Simulation summary

We ran PBE+D3(BJ) on rhombohedral GaBP2 in No. 160 (+3% biaxial strain in the (0001) plane) and found that its elastic stiffness constant C33 is 253.6 GPa, its elastic stiffness constant C44 is 71.73 GPa, its E(ε) − E(0) is 19.53 meV/atom, its mean in-plane stress σ∥ (positive = tensile) is 6.327 GPa and its ν (Hill average) is 0.173.
When hexagonal VMo3N4 in No. 187 is calculated with PBEsol, the elastic stiffness constant C33 is 820.9 GPa, the elastic stiffness constant C44 is 167.5 GPa, the ν (Hill average) is 0.260, the speed of sound (longitudinal, polycrystalline) is 8.742 km/s, the aggregate shear-wave velocity VS is 4.976 km/s and the Debye temperature from elastic constants is 777.0 K.
We ran LDA on defect chalcopyrite HgAl2Se4 and found that its elastic stiffness constant C33 is 59.22 GPa, its elastic stiffness constant C44 is 32.12 GPa, its ν (Hill average) is 0.275, its speed of sound (longitudinal, polycrystalline) is 3.552 km/s, its aggregate shear-wave velocity VS is 1.981 km/s and its Debye temperature from elastic constants is 226.2 K.
We ran PBEsol on rhombohedral InBP2 in No. 160 and found that its elastic stiffness constant C33 is 242.5 GPa, its elastic stiffness constant C44 is 41.29 GPa, its ν (Hill average) is 0.288, its Vickers hardness HV from an empirical formula is 6.445 GPa, its speed of sound (longitudinal, polycrystalline) is 5.729 km/s and its aggregate shear-wave velocity VS is 3.129 km/s.
When 1T-SnS2 (at 1 GPa) is calculated with PBE+D3(BJ), the elastic stiffness constant C33 is 42.96 GPa, the elastic stiffness constant C44 is 15.17 GPa and the ν (Hill average) is 0.252. In experiments on SnS2 (2H (also labelled 1T), trigonal berndtite, P-3m1) at ambient pressure, the C33 is 39 GPa (single crystal, 295 K, rho*v_L^2 from time-domain Brillouin scattering velocity).
We ran PBEsol on TaMo3N4 in P-6m2 and found that its elastic stiffness constant C33 is 799.5 GPa, its elastic stiffness constant C44 is 257.8 GPa, its ν (Hill average) is 0.234, its speed of sound (longitudinal, polycrystalline) is 8.006 km/s, its aggregate shear-wave velocity VS is 4.718 km/s and its Debye temperature from elastic constants is 722.0 K.
We ran PBEsol on rhombohedral NaInO2 in No. 166 and found that its elastic stiffness constant C33 is 146.8 GPa, its elastic stiffness constant C44 is 44.10 GPa, its ν (Hill average) is 0.254, its speed of sound (longitudinal, polycrystalline) is 5.599 km/s, its aggregate shear-wave velocity VS is 3.215 km/s and its Debye temperature from elastic constants is 459.2 K.
We ran r2SCAN on rhombohedral TaVMoC2 in No. 160 and found that its elastic stiffness constant C33 is 465.9 GPa, its elastic stiffness constant C44 is 140.7 GPa, its direction-averaged Drude plasma frequency is 5.642 eV, its bare in-plane plasma frequency ωp,ab is 5.324 eV, its free-carrier plasma energy in the c direction is 6.231 eV and its (ρλ)_avg over directions is 7.918 10⁻¹⁶ Ω m².
When Mg2Ni3N in R-3m is calculated with r2SCAN, the elastic stiffness constant C33 is 243.9 GPa, the elastic stiffness constant C44 is 36.31 GPa, the direction-averaged Drude plasma frequency is 4.343 eV, the bare in-plane plasma frequency ωp,ab is 3.714 eV, the free-carrier plasma energy in the c direction is 5.386 eV and the (ρλ)_avg over directions is 11.64 10⁻¹⁶ Ω m².
We ran r2SCAN on hexagonal TiTaCo6 in No. 187 and found that its elastic stiffness constant C33 is 485.8 GPa, its elastic stiffness constant C44 is 115.0 GPa, its ν (Hill average) is 0.286, its speed of sound (longitudinal, polycrystalline) is 6.321 km/s, its aggregate shear-wave velocity VS is 3.460 km/s and its Debye temperature from elastic constants is 510.0 K.
When Ca3Bi2 in P-3m1 is calculated with PBEsol, the elastic stiffness constant C33 is 31.69 GPa, the elastic stiffness constant C44 is 21.99 GPa, the ν (Hill average) is 0.308, the speed of sound (longitudinal, polycrystalline) is 3.132 km/s, the aggregate shear-wave velocity VS is 1.651 km/s and the Debye temperature from elastic constants is 169.9 K.
We ran PBEsol on GaAlN2 in P3m1 and found that its elastic stiffness constant C33 is 381.0 GPa, its elastic stiffness constant C44 is 96.97 GPa, its ν (Hill average) is 0.260, its Vickers hardness HV from an empirical formula is 16.93 GPa, its speed of sound (longitudinal, polycrystalline) is 8.545 km/s and its aggregate shear-wave velocity VS is 4.868 km/s.
We ran r2SCAN on hexagonal Ni3Cu3Sn2 in No. 187 and found that its elastic stiffness constant C33 is 264.0 GPa, its elastic stiffness constant C44 is 58.99 GPa, its ν (Hill average) is 0.337, its speed of sound (longitudinal, polycrystalline) is 4.937 km/s, its aggregate shear-wave velocity VS is 2.448 km/s and its Debye temperature from elastic constants is 346.1 K.
When trigonal YScAlN3 in No. 156 is calculated with PBEsol, the elastic stiffness constant C33 is 428.8 GPa, the elastic stiffness constant C44 is 125.0 GPa, the ν (Hill average) is 0.248, the speed of sound (longitudinal, polycrystalline) is 8.571 km/s, the aggregate shear-wave velocity VS is 4.960 km/s and the Debye temperature from elastic constants is 731.5 K.
When rhombohedral ordered Sc0.25In0.25Al0.5N in No. 160 is calculated with PBEsol, the elastic stiffness constant C33 is 488.2 GPa, the elastic stiffness constant C44 is 126.4 GPa, the ν (Hill average) is 0.238, the speed of sound (longitudinal, polycrystalline) is 8.617 km/s, the aggregate shear-wave velocity VS is 5.053 km/s and the Debye temperature from elastic constants is 771.7 K.
We ran r2SCAN on trigonal Hf2TaC2N in No. 164 and found that its elastic stiffness constant C33 is 522.3 GPa, its elastic stiffness constant C44 is 217.6 GPa, its direction-averaged Drude plasma frequency is 5.572 eV, its bare in-plane plasma frequency ωp,ab is 6.204 eV, its free-carrier plasma energy in the c direction is 4.021 eV and its (ρλ)_avg over directions is 13.33 10⁻¹⁶ Ω m².
We ran PBEsol on InAlN2 in R-3m and found that its elastic stiffness constant C33 is 469.1 GPa, its elastic stiffness constant C44 is 121.4 GPa, its ν (Hill average) is 0.240, its speed of sound (longitudinal, polycrystalline) is 7.635 km/s, its aggregate shear-wave velocity VS is 4.463 km/s and its Debye temperature from elastic constants is 674.5 K.
We ran PBEsol on ZrRuPtSi2 in I-4m2 and found that its elastic stiffness constant C33 is 367.2 GPa, its elastic stiffness constant C44 is 79.38 GPa, its direction-averaged Drude plasma frequency is 4.947 eV, its bare in-plane plasma frequency ωp,ab is 4.321 eV, its free-carrier plasma energy in the c direction is 6.006 eV and its (ρλ)_avg over directions is 12.91 10⁻¹⁶ Ω m².
We ran PBEsol on CaAlSiH in P3m1 (-1% biaxial strain in the (0001) plane) and found that its elastic stiffness constant C33 is 59.50 GPa, its elastic stiffness constant C44 is 42.43 GPa, its E(ε) − E(0) is 1.947 meV/atom, its mean in-plane stress σ∥ (positive = tensile) is -1.878 GPa, its ν (Hill average) is 0.216 and its speed of sound (longitudinal, polycrystalline) is 6.961 km/s.
When rhombohedral MgCaO2 in No. 166 is calculated with PBEsol, the elastic stiffness constant C33 is 273.3 GPa, the elastic stiffness constant C44 is 89.13 GPa, the ν (Hill average) is 0.231, the speed of sound (longitudinal, polycrystalline) is 8.400 km/s, the aggregate shear-wave velocity VS is 4.970 km/s and the Debye temperature from elastic constants is 727.8 K.
When hcp Hf is calculated with PBEsol, the elastic stiffness constant C33 is 209.1 GPa, the elastic stiffness constant C44 is 52.25 GPa, the frequency of the highest optical mode at Γ in the computed cell is 140.2 cm^-1, the ν (Hill average) is 0.290, the speed of sound (longitudinal, polycrystalline) is 3.714 km/s and the aggregate shear-wave velocity VS is 2.019 km/s. When Hf (P63/mmc) is measured, the C33 is 196.9 GPa (α, hcp, single crystal, 298 K, adiabatic), the C44 is 55.7 GPa (single crystal, 300 K), the Poisson's ratio is 0.28 (Voigt-Reuss-Hill average from elastic constants), the longitudinal speed of sound is 3671 m/s and the transverse speed of sound is 2000 m/s (hcp).
When hexagonal Ta2NbN3 in No. 187 is calculated with PBEsol, the elastic stiffness constant C33 is 842.9 GPa, the elastic stiffness constant C44 is 248.6 GPa, the ν (Hill average) is 0.216, the speed of sound (longitudinal, polycrystalline) is 7.287 km/s, the aggregate shear-wave velocity VS is 4.383 km/s and the Debye temperature from elastic constants is 656.2 K.
We ran LDA on wurtzite AlN in No. 186 and found that its elastic stiffness constant C33 is 373.2 GPa, its elastic stiffness constant C44 is 114.8 GPa, its ν (Hill average) is 0.255, its Vickers hardness HV from an empirical formula is 18.69 GPa, its speed of sound (longitudinal, polycrystalline) is 10.65 km/s and its aggregate shear-wave velocity VS is 6.106 km/s. When AlN (P63mc) is measured, the C33 is 395 GPa (hexagonal, single crystal, 298 K), the C44 is 125 GPa, the Poisson's ratio is 0.24 (ceramic, substrate material), the Vickers hardness is 1230 kgf/mm² (wurtzite), the longitudinal speed of sound is 10127 m/s, or 10.127 km/s (wurtzite) and the transverse speed of sound is 6333 m/s (wurtzite).
We ran r2SCAN on hexagonal Zr3MoN4 in No. 187 and found that its elastic stiffness constant C33 is 487.6 GPa, its elastic stiffness constant C44 is 101.0 GPa, its ν (Hill average) is 0.299, its speed of sound (longitudinal, polycrystalline) is 7.584 km/s, its aggregate shear-wave velocity VS is 4.062 km/s and its Debye temperature from elastic constants is 598.6 K.
When PtS in P42/mmc (+0.5% uniaxial strain along [001]) is calculated with PBEsol, the elastic stiffness constant C33 is 328.1 GPa, the elastic stiffness constant C44 is 29.81 GPa, the E(ε) − E(0) is 0.259 meV/atom, the uniaxial stress σ (positive in tension) is 0.958 GPa, the ν (Hill average) is 0.393 and the speed of sound (longitudinal, polycrystalline) is 4.344 km/s.
We ran PBEsol on ScCu2Si2 in I4/mmm and found that its elastic stiffness constant C33 is 246.3 GPa, its elastic stiffness constant C44 is 87.12 GPa, its ν (Hill average) is 0.270, its speed of sound (longitudinal, polycrystalline) is 6.590 km/s, its aggregate shear-wave velocity VS is 3.700 km/s and its Debye temperature from elastic constants is 505.2 K.
When tetragonal Nb2Hf2C3 in No. 139 is calculated with PBEsol, the elastic stiffness constant C33 is 478.3 GPa, the elastic stiffness constant C44 is 130.0 GPa, the ν (Hill average) is 0.260, the speed of sound (longitudinal, polycrystalline) is 6.323 km/s, the aggregate shear-wave velocity VS is 3.602 km/s and the Debye temperature from elastic constants is 505.9 K.
We ran PBEsol on trigonal ordered Mg0.5Zn0.5O in No. 156 (-1% biaxial strain in the (0001) plane) and found that its elastic stiffness constant C33 is 192.9 GPa, its elastic stiffness constant C44 is 39.34 GPa, its E(ε) − E(0) is 1.729 meV/atom, its mean in-plane stress σ∥ (positive = tensile) is -2.025 GPa, its ν (Hill average) is 0.362 and its speed of sound (longitudinal, polycrystalline) is 6.718 km/s.
We ran PBEsol on hexagonal NbWCo6 in No. 187 and found that its elastic stiffness constant C33 is 549.4 GPa, its elastic stiffness constant C44 is 129.8 GPa, its ν (Hill average) is 0.284, its speed of sound (longitudinal, polycrystalline) is 6.473 km/s, its aggregate shear-wave velocity VS is 3.557 km/s and its Debye temperature from elastic constants is 525.8 K.
We ran PBE on hexagonal BaLi5 in No. 191 and found that its elastic stiffness constant C33 is 17.37 GPa, its elastic stiffness constant C44 is 5.04 GPa, its ν (Hill average) is 0.306, its speed of sound (longitudinal, polycrystalline) is 3.321 km/s, its aggregate shear-wave velocity VS is 1.756 km/s and its Debye temperature from elastic constants is 191.9 K.
When rhombohedral RbYS2 in No. 166 (-3% biaxial strain in the (0001) plane) is calculated with PBEsol, the elastic stiffness constant C33 is 99.11 GPa, the elastic stiffness constant C44 is 30.49 GPa, the E(ε) − E(0) is 15.61 meV/atom, the mean in-plane stress σ∥ (positive = tensile) is -3.235 GPa, the ν (Hill average) is 0.261 and the speed of sound (longitudinal, polycrystalline) is 4.939 km/s.
We ran PBEsol on AlB2-type TiB2 and found that its elastic stiffness constant C33 is 472.9 GPa, its elastic stiffness constant C44 is 275.4 GPa, its ν (Hill average) is 0.121, its speed of sound (longitudinal, polycrystalline) is 11.67 km/s, its aggregate shear-wave velocity VS is 7.665 km/s and its Debye temperature from elastic constants is 1230 K. Experiment gives TiB2 (P6/mmm) a C33 of 432 GPa (single crystal, dynamic resonance), a C44 of 262.6 GPa (single crystal, 300 K), a Poisson's ratio of 0.11 (AlB2 type), a longitudinal speed of sound of 11285 m/s (ceramic), a transverse speed of sound of 7.31 km/s (typical polycrystalline ceramic, density 4.48 g/cm3) and a Debye temperature of 807 K (calorimetric, low temperature, acoustic modes only convention, low-temperature heat capacity).